Computed values

* orthorhombic LiTaO₃ (010) [Pnma]: r²SCAN E_vac − E_VBM 5.47 eV
* VReOF5·4H2O [P21]: r²SCAN+U+rVV10 minimum site-exchange energy of two unlike atoms 0.11 eV
* zircon-type LuVO₄ [I4₁/amd]: r²SCAN V/N 12.8 Å^3/atom; vs expt.: volume = 12.80 Å³/atom (298 K, diffraction)
* MnP-type IrSi [Pnma]: r²SCAN shear modulus 96 GPa, modulus of elasticity in tension 252 GPa
* trigonal K₄Hf₅O₁₂ (202̄3) [P3̄m1]: r²SCAN+rVV10 E_surf 1.30 J m-2
* orthorhombic Ta₂Be₃ (061) [Cmcm]: r²SCAN E_surf 3.14 J m-2
* GaAlO2 [Ima2], (011) surface: r²SCAN E_surf 0.72 J m-2
* monoclinic Rb₂ZrSe₃ [C2/c]: r²SCAN+rVV10 formation enthalpy -1.59 eV/atom
* orthorhombic Bi₂GeO₅ [Cmc2₁], face: (1 0 0): a learned potential, on slabs that it relaxed and DFT didn't weighted surface energy ⟨γ⟩ from the Wulff construction (slabs optimised with an ML potential, not with DFT) 0.93 J m-2, area fraction of the dominant facet family in the Wulff shape (MLIP-relaxed slabs, no DFT relaxation) 30 %, equilibrium morphology flatness from MLFF-optimised slabs without DFT re-optimisation 1.03, equilibrium crystal shape (ECS) elongation from MLFF-relaxed slabs without DFT relaxation 1.1, ECS sphericity from MLFF-relaxed slabs without DFT relaxation 0.953, proportion of the equilibrium habit covered by {100} faces, based on MLP-relaxed slabs without DFT re-relaxation 6 %
* monoclinic ScIrO₄ [P2₁/c], interstitial Mg (Mgᵢ): r²SCAN effective volume of one added magnesium atom 8.7 Å3, change in total magnetic moment of the cell on adding one Mg atom 1.92 Bohr magnetons
* LiIrGa2 [Fm-3m]: r²SCAN shear modulus 42.6 GPa, modulus of elasticity in tension 116 GPa
* tetragonal Pt₅CdSi [P4/mmm]: r²SCAN shear modulus 65 GPa, modulus of elasticity in tension 177 GPa
* orthorhombic Y₂Zn₃Si [Pmc2₁]: r²SCAN net magnetic moment μ 0.00 Bohr magnetons per atom
* orthorhombic HfVW (001) [Imma]: r²SCAN WF 3.70 eV
* delta-Ni₂Si (100), non-spin-polarized: r²SCAN WF 4.84 eV; vs expt.: Ni2Si (Pnma): work function = 4.94 eV
* α-Mg₂SiO₄: HSE calculated direct band gap 6.70 eV; vs expt.: band gap = 8.8 eV (forsterite, olivine, approximate)
* 2H-SiC, interstitial F (Fᵢ): the study of a defect (r²SCAN, against HSE06's band edges) defect formation energy for a midgap Fermi level, minimized over the allowed atomic chemical potentials 5.18 eV, interstitial formation energy at mid-gap (elemental reference) 1.10 eV
* tetragonal Ba₂MgTi₃O₉ (001) [P4/mmm]: HSE06, as a correction to r²SCAN+rVV10 (remark: a learned potential puts a cut that couldn't be used 0.29 J/m² lower; the crystal distorts in a learned potential) ionisation energy calculated with HSE06 7.51 eV, depth of the HSE06 conduction band minimum below the vacuum level 4.25 eV
* rhombohedral NaBiS₂ [R3̄m]: HSE calculated bandgap energy 2.13 eV; vs expt.: NaBiS2 (alloy, Fm-3m): band gap = 1.4 eV (nanostructure, optical absorption)
* Na3Sr9Rh2 [P-3m1]: r²SCAN bulk modulus B_0 15 GPa
* orthorhombic YAl₂N₃ [Cmc2₁], interstitial F (Fᵢ): r²SCAN, against HSE06's band edges defect donor level below the conduction band edge 1.95 eV, deepest defect energy level (above the VBM or below the CBM, whichever is closer) 1.43 eV, acceptor charge transition level referenced to the VBM 1.43 eV
* hexagonal Zr₄Al₃ (213̄1) [P6/mmm]: r²SCAN E_surf 1.99 J m-2
* orthorhombic HfTi₃N [Pmn2₁]: r²SCAN shear modulus 61 GPa, modulus of elasticity in tension 160 GPa
* Ga4AsSe3 [I4/mmm]: r²SCAN+rVV10 formation enthalpy -0.36 eV/atom